Simulation summary

Task: estimate the r²SCAN+rVV10 result for Ba2GeO4 in Pnma.
Answer: average volume per atom 16.6 A^3/atom

Q: What does PBEsol give for ScNiCuZn in F-43m, cubic?
A: The calculated bandgap energy is 0.00 eV.

Q: What does PBE0 give for Na2Ge2O5 in C2/m, monoclinic?
A: The calculated minimum direct energy gap is 4.689 eV.

Q: What does MS1 give for NbNi2 in Immm, orthorhombic (+3.6% (001) biaxial strain, out-of-plane dimension fixed)?
A: The calculated bandgap energy is 0.00 eV.

Q: What does PBEsol give for HfZrTiMnAl3 in P3m1, trigonal?
A: The average volume per atom is 16.5 A^3/atom.

Q: What does B3PW91 give for In5AlAs2Sb4 in P3m1, trigonal?
A: The calculated minimum direct energy gap is 0.429 eV.

Task: estimate the HSE06 result for GaSb3As4 in P-3m1, trigonal.
Answer: calculated bandgap energy 0.00 eV

Q: What does DD-r²SCANH give for Ra2Ba3SrSe6 in Cm?
A: The calculated bandgap energy is 3.59 eV.

Task: estimate the SevenNet-0 (machine-learned potential) result for Li2Hg2PSb in R3m (remark: doubtful: it relaxed to a cell whose proportions differ from the given one's by over 8%).
Answer: stiffness matrix element C44 10.89 GPa, polycrystalline Poisson's ratio ν (Hill average) 0.374, polycrystalline longitudinal elastic wave velocity vl 2.745 km/s, transverse acoustic velocity vT in polycrystalline form 1.233 km/s and Debye temperature from elastic constants 146.0 K

Task: estimate the LAK result for CsBa2O6At in R-3, rhombohedral (with the lattice vectors of RbBa2O6At).
Answer: calculated minimum direct energy gap 2.486 eV

Q: What does r2SCAN give for InSc in P4/mmm, tetragonal?
A: The volumetric mass density is 5.950 g/cm^3, the average nearest-neighbor distance is 3.131 Å, the length of lattice vector a is 3.222 Å, the lattice constant c is 4.296 Å and the mean distance between the scandium site and the 12 closest atoms is 3.161 Å.

Q: What does HSE12s give for Ag2HgGeSSe3 in Cm, monoclinic (+1% (001) biaxial strain, out-of-plane dimension fixed)?
A: The calculated bandgap energy is 0.81 eV.

Q: What does r2SCAN give for MgIn3 in Fmmm, orthorhombic?
A: The lattice constant c is 9.435 Å, the volumetric mass density is 6.292 g/cm^3 and the avg. distance from In to its 12 NNs is 3.254 Å.

Task: estimate the PBEsol result for ReAlGe in P4/nmm, tetragonal.
Answer: volumetric mass density 11.12 g/cm^3, average nearest-neighbor distance 2.614 Å, length of lattice vector a 3.236 Å, lattice constant c 8.155 Å and mean distance between the germanium site and the 10 closest atoms 2.672 Å

Task: estimate the PBEsol result for LaAgIn3 in I4mm, tetragonal (remark: without LO-TO splitting).
Answer: highest phonon wavenumber at q = 0 (without LO–TO splitting) 199 cm^-1

Task: estimate the HSEsol result for CaAu2AgZn2 in P-3m1.
Answer: calculated bandgap energy 0.00 eV

Task: estimate the r2SCAN result for RbCdYBr5Cl in P1, triclinic (-1% strain applied along the [001] axis).
Answer: static relative permittivity 6.7

Task: estimate the PBEsol result for Cs2BaMg2S4 in C2/m, monoclinic.
Answer: electron effective mass m* 0.31 m0

Q: What does MN12-SX give for 4H-SiC (under biaxial strain of +1.5% in the (10-10) plane)?
A: The calculated minimum direct energy gap is 4.376 eV.
Experiment gives unstrained SiC (3C, F-43m) a smallest direct gap of 6.0 eV (298 K).

Task: estimate the LDA result for Ge2Sn4SiC in Amm2 (+1.6% uniaxial strain along [100]).
Answer: density of states within about 0.2 eV of the Fermi energy 0.164 states/eV per atom, strain energy per atom 1.753 meV per atom and applied uniaxial stress (σ > 0 for tension) 1.439 GPa

Q: What does r2SCAN give for LuGa3Al2P6 in P3m1, trigonal?
A: The ⟨ε∞⟩ is 8.465 and the directionally averaged long-wavelength refractive index is 2.909.

Q: What does LDA give for W3Rh in Immm?
A: The density of states within about 0.2 eV of the Fermi energy is 0.927 states/eV per atom and the mean carrier speed at the Fermi energy is 3.556 10⁵ m/s.

Task: estimate the HSE06 result for HfZrMoRh in F-43m (remark: without LO-TO splitting).
Answer: highest phonon wavenumber at q = 0 (without LO–TO splitting) 203 cm^-1

Task: estimate the r2SCAN result for V2NiSi2 in Immm (on the lattice of Nb2NiSi2).
Answer: average nearest-neighbor distance 2.408 Å and mean distance between the vanadium site and the 15 closest atoms 2.913 Å

Task: estimate the LDA result for Cd2GaBiO6 in R3, rhombohedral (with the lattice vectors of Cd2AlBiO6).
Answer: calculated bandgap energy 0.33 eV

Q: What does HSE06 give for Zn3In2O6 in R3m (+3% biaxial strain in the (0001) plane, other dimensions held)?
A: The calculated bandgap energy is 2.16 eV.
In experiments on unstrained Zn3In2O6 (lamellar, wurtzite-type ZnO slabs interspersed with InO3 lamella, R-3m), the band gap is 2.6 eV.

Q: What does PBEsol give for MoIr3 in P63/mmc, hexagonal (under biaxial strain of -1.2% in the (11-20) plane)?
A: The average volume per atom is 14.0 A^3/atom.
Experiment gives unstrained MoIr3 (P63/mmc) a volume of 14.29 Å³/atom (diffraction).

Task: estimate the r2SCAN result for Sc2InGaN4 in Cmmm, orthorhombic.
Answer: length of lattice vector a 6.336 Å, b-axis length 9.087 Å, lattice constant c 3.150 Å, volumetric mass density 6.053 g/cm^3, average nearest-neighbor distance 2.201 Å and shortest bond length from Sc to its first coordination sphere 2.234 Å

Q: What does HSE06 give for ZrAgCuSn in F-43m, cubic?
A: The wavenumber of the lowest-lying optical phonon at the Brillouin zone centre (negative if imaginary) is 112.6 cm^-1.

Task: estimate the r2SCAN result for VFeCoAl in F-43m, cubic (remark: without LO-TO splitting).
Answer: highest phonon wavenumber at q = 0 (without LO–TO splitting) 376 cm^-1

Task: estimate the PBEsol result for Li2ZnSnSe2Te2 in C2, monoclinic (with the lattice vectors of Li2CdSnSe2Te2) (remark: without LO-TO splitting).
Answer: highest phonon wavenumber at q = 0 (without LO–TO splitting) 331 cm^-1

Task: estimate the HSEsol result for ZrPtSn in P-62m, hexagonal.
Answer: calculated bandgap energy 0.00 eV